Compound  Symmetry  System  Method  Result  measured
NbAl2Mn3  P4/mmm  on the lattice of HfAl2Mn3  r²SCAN+rVV10  magnetization M 1.44 μB/atom  -
rock-salt CaTe  Fm-3m  -2.4% biaxial strain in the (001) plane  DFT-PBEsol  cell volume per atom 30.0 Å3/atom  unstrained CaTe (Fm-3m): volume = 31.93 Å³/atom (diffraction)
Pb3S2BrCl  Cm  -  DFT-HSE06  calculated energy gap 2.08 eV  -
Ca2AuAs  R3m  -  DFT-PBEsol  lowest optical-branch frequency at the BZ center (negative for an imaginary mode) 67.76 cm-1  -